PBE run on PdPtGe2 in Pmn21, under 7.5 GPa pressure finished: mean atomic volume = 15.9 Å³/atom
SevenNet-0 (machine-learned potential) run on ordered In0.25Al0.75N in P3m1 finished: mean atomic volume = 11.9 Å³/atom
PBEsol run on B2 CoFe in Pm-3m, -1.2% biaxial strain in the (001) plane finished: mean atomic volume = 10.9 Å³/atom [measured: unstrained CoFe (Pm-3m): volume 11.66 Å³/atom (diffraction)]
PET-MAD-S 1.6+D3(BJ) (machine-learned potential) run on Mo3WS4Se4 in P3m1 finished: mean atomic volume = 19.2 Å³/atom